Simulation summary

tetragonal Cu2 Ge1 Mn1 S4 (#121) by DFT-HSE06 → calculated largest energy gap near the Fermi level 1.607 eV, calculated ε(lowest unoccupied) − ε(highest occupied) 1.607 eV, maximum local spin moment 4.433 μB [experimental value: Cu2 Ge1 Mn1 S4 (orthorhombic wurtz-stannite, Pmn21): band gap = 2.21 eV (powder, diffuse reflectance UV-vis-NIR); Cu2 Ge1 Mn1 S4 (Pmn21): ordered moment = 4.3 μB (for Mn, neutron diffraction)]
monoclinic Ba1 Mg1 S4 Si1 (#11), Cs substitutional on Ba, on 1 of 4 sublattice sites by LAK → calculated largest energy gap near the Fermi level 3.236 eV, calculated ε(lowest unoccupied) − ε(highest occupied) 0.000 eV
MgHgZn2S4 (R3m) by DD-PBE0 → calculated largest energy gap near the Fermi level 2.193 eV, calculated ε(lowest unoccupied) − ε(highest occupied) 2.193 eV
beta-YDS (#12) by TASK → calculated largest energy gap near the Fermi level 7.160 eV, calculated ε(lowest unoccupied) − ε(highest occupied) 7.160 eV
Ga4Al3P3As4 (Cm) by r²SCAN50 → calculated largest energy gap near the Fermi level 4.113 eV, calculated ε(lowest unoccupied) − ε(highest occupied) 4.113 eV
Pt3 Se4 Te2, 2D slab by DFT-HSE06 → calculated largest energy gap near the Fermi level 1.532 eV, calculated ε(lowest unoccupied) − ε(highest occupied) 1.532 eV
rhombohedral As1 Ga3 P2 (#146), Sb substitutional on As (site 1 of 2), on 1 of 4 sublattice sites by DD-RSH-CAM → calculated largest energy gap near the Fermi level 1.653 eV, calculated ε(lowest unoccupied) − ε(highest occupied) 1.653 eV
Cs6OTe2 (P-3) by DFT-HSE06 → calculated largest energy gap near the Fermi level 2.644 eV, calculated ε(lowest unoccupied) − ε(highest occupied) 2.644 eV
rhombohedral F6 Fr1 Rh1 (#148) by DFT-HSE06 → calculated largest energy gap near the Fermi level 2.518 eV, calculated ε(lowest unoccupied) − ε(highest occupied) 1.979 eV, maximum local spin moment 1.201 μB
triclinic As1 Ca1 Se3 (#1), S substitutional on As (site 1 of 2), on 1 of 6 sublattice sites by DFT-HSE06 (remark: doubtful) → calculated largest energy gap near the Fermi level 0.469 eV
Ga7PAs6 (R3m) by DFT-HSE06 → calculated largest energy gap near the Fermi level 1.519 eV, calculated ε(lowest unoccupied) − ε(highest occupied) 1.519 eV
monoclinic Na2 Sb1 Sc1 Te4 (#10), Sn substitutional on Sb, on 1 of 4 sublattice sites by DFT-HSE06 → calculated largest energy gap near the Fermi level 1.189 eV, calculated ε(lowest unoccupied) − ε(highest occupied) 0.000 eV
monoclinic O6 Sr1 W2 (#12), neutral O monovacancy (site 1 of 2), supercell size: 27 atoms by GW (G0W0 from r²SCAN) → calculated largest energy gap near the Fermi level 1.960 eV, calculated ε(lowest unoccupied) − ε(highest occupied) 1.960 eV
chalcopyrite silver aluminium telluride, Mo substitutional on Ag, on 1 of 8 sublattice sites by DFT-HSE06 → calculated largest energy gap near the Fermi level 1.154 eV, calculated ε(lowest unoccupied) − ε(highest occupied) 1.154 eV, total magnetization of the cell 5 μB, maximum local spin moment 3.610 μB [experimental value: undoped AgAlTe2 (I-42d): band gap = 2.3 eV]
delafossite AgAlO2 (R-3m), Zn substituting for Al, 1 in 7 by DFT-PBEsol → calculated largest energy gap near the Fermi level 1.581 eV, calculated ε(lowest unoccupied) − ε(highest occupied) 0.000 eV [experimental value: undoped AgAlO2 (R-3m): optical gap = 3.6 eV (powder, diffuse reflectance)]
monoclinic Cs2UO2Cl4 (cesium uranyl tetrachloride) (#12) by DFT-HSE06 → calculated largest energy gap near the Fermi level 4.283 eV, calculated ε(lowest unoccupied) − ε(highest occupied) 4.283 eV
tetragonal CdIn2O4 (cadmium indium oxide) (#141), As substitutional on In, on 1 of 8 sublattice sites by DD-RSH-CAM → calculated largest energy gap near the Fermi level 2.017 eV, calculated ε(lowest unoccupied) − ε(highest occupied) 2.017 eV
α-lithium iridate (#12), Rh substitutional on Ir, on 1 of 6 sublattice sites by DFT-HSE06 → calculated largest energy gap near the Fermi level 1.531 eV, calculated ε(lowest unoccupied) − ε(highest occupied) 0.951 eV [experimental value: undoped Li2IrO3 (C2/m): band gap = 0.34 eV (optical conductivity onset)]
Pb5SnS5Se (P3m1), Bi substituting for Sn, 1 in 4 by DFT-HSE06 → calculated largest energy gap near the Fermi level 0.553 eV, calculated ε(lowest unoccupied) − ε(highest occupied) 0.000 eV
monoclinic Cd8 S1 Se1 Te6 (#8) by r²SCAN0+SOC → calculated largest energy gap near the Fermi level 1.710 eV, calculated ε(lowest unoccupied) − ε(highest occupied) 1.710 eV
rhombohedral S2 Te1 Zn3 (#160), neutral O interstitial defect, supercell size: 24 atoms by DFT-HSE06 → calculated largest energy gap near the Fermi level 1.357 eV, calculated ε(lowest unoccupied) − ε(highest occupied) 1.357 eV
Zn6SeTe5 (Pmm2), Cd substituting for Zn (site 1 of 4), 1 in 12 by DFT-HSE06 → calculated largest energy gap near the Fermi level 1.899 eV, calculated ε(lowest unoccupied) − ε(highest occupied) 1.899 eV
tetragonal Al1 As1 In1 P1 (#115), neutral Al on the As site, supercell size: 32 atoms by DFT-HSE06 (remark: doubtful) → calculated largest energy gap near the Fermi level 0.555 eV
LiAgAl2Se4 (I-4), Pb substituting for Al (site 2 of 2), 1 in 8 by DFT-PBEsol → calculated largest energy gap near the Fermi level 1.109 eV, calculated ε(lowest unoccupied) − ε(highest occupied) 0.000 eV